{"formula": "antifluorite Li2Se", "sg": "Fm-3m", "case": "-2% uniaxial strain along [111]", "xc": "DFT (PBE)", "mean atomic volume [Å³/atom]": 18, "experiment": "unstrained Li2Se (Fm-3m): volume 18.05 Å³/atom (diffraction)"}